Computed values

## B2 PdMg
GGA-PBE results
volume: 16.1 Å³ per atom
measured: volume = 15.19 Å³/atom (diffraction)